Compound; Functional; Volume [Å³/atom]; measured
AlSb; GGA-PBE; 30.1; volume 28.86 Å³/atom (diffraction)